Benchmark for Tl4Ni7(PO4)6 (Cm)

Volume. Calculations give 12.04 Å³/atom with r2SCAN+U+rVV10 and 12.22 Å³/atom with r2SCAN+U. Measurements give 12.13 Å³/atom (diffraction).